Calculated properties

[GGA-PBE] YInSc2O6 (R32, No. 155), at a pressure of 4 GPa: calculated bandgap = 2.32 eV
[GGA-PBE] HfTi3O8 (C2/m, No. 12): calculated bandgap = 1.91 eV
[PW91] PdSi (F-43m): calculated bandgap = 0.00 eV [experiment: PdSi (B31, Pnma): band gap 0 eV (a metal, no gap)]
[GGA-PBEsol] InGaO3 (Cm, No. 8), -1.6% equibiaxial strain in (010): calculated bandgap = 1.57 eV [experiment: unstrained InGaO3 (β-Ga2O3 type, C2/m): band gap 3.3 eV (approximate)]
[r²SCAN] Mo3VS7Se (P3m1, No. 156), -1.5% equibiaxial strain in (0001): calculated bandgap = 0.00 eV
[HSE06@PBE] Na2Zn2O3 (P21/c): calculated bandgap = 2.80 eV
[GW (G₀W₀@PBE)] α-Li3N: calculated bandgap = 1.83 eV [experiment: band gap 2.18 eV (hexagonal alpha-Li3N, single crystal, optical measurement)]
[GGA-PBE] Ga3TeS2, two-dimensional structure, in-plane uniaxial ε = +3%, ⊥ shortest lattice translation: calculated bandgap = 1.43 eV
[GGA-PBE] Ta3Zr2NbN3 (Cm, No. 8), +1% equibiaxial strain in (001): calculated bandgap = 0.00 eV
[r2SCAN+rVV10] HfZrNb2S8 (C2/m, No. 12): calculated bandgap = 0.00 eV
[PBE0] 4H-SiC (P63mc): calculated bandgap = 4.08 eV [experiment: band gap 3.23 eV (4H, indirect)]
[HSE06@PBE] CdCl2 (R-3m, No. 166): calculated bandgap = 4.75 eV [experiment: band gap 6.4 eV (single crystal, near-normal-incidence reflectance)]
[GGA-PBE] La2YAl3O9 (P-3m1, No. 164), +1.6% uniaxial deformation along [11-20], cell otherwise fixed: calculated bandgap = 3.12 eV
[HSE] rutile FeF2 (P42/mnm), +2% biaxial strain in the (001) plane: calculated bandgap = 3.64 eV
[GGA-PBE] SrBe3O4 (P-62c, No. 190): calculated bandgap = 4.11 eV
[HSE06@PBE] Li8HfO6 (R-3): calculated bandgap = 7.20 eV
[HSE06+D3(BJ)-ATM] KBiTi2O6 (Fm-3m, No. 225), at a pressure of 2 GPa: calculated bandgap = 2.90 eV [experiment: K0.5Bi0.5TiO3 (alloy, P4mm) at ambient pressure: optical gap 3.01 eV (ceramic, direct, UV-visible)]
[vdW-DF-cx] LiNbO3-type LiTaO3, -1.2% equibiaxial strain in (11-20): calculated bandgap = 3.70 eV [experiment: unstrained LiTaO3 (R3c): band gap 4.8 eV (powder, UV-vis diffuse reflectance)]
[rVV10] HfPtTe4 (P2/m, No. 10), at a pressure of 4 GPa: calculated bandgap = 0.00 eV
[GW (G₀W₀@PBE)] In3GaP4 (Amm2, No. 38): calculated bandgap = 1.22 eV [experiment: In0.75Ga0.25P (P63mc): band gap 1.6 eV (nanostructure, 10 K, photoluminescence assigned to band-to-band emission)]
[HSE03] SbInS2 (P-6m2, No. 187): calculated bandgap = 0.00 eV
[GW (G₀W₀@PBE)] SnGe3Se4 (Pm, No. 6): calculated bandgap = 0.82 eV
[HSE] Sb4S3Se3, sheet: calculated bandgap = 1.61 eV
[r²SCAN] K2Zn6O7 (P4_2/mnm, No. 136), -2.4% (001) biaxial strain, out-of-plane dimension fixed: calculated bandgap = 1.45 eV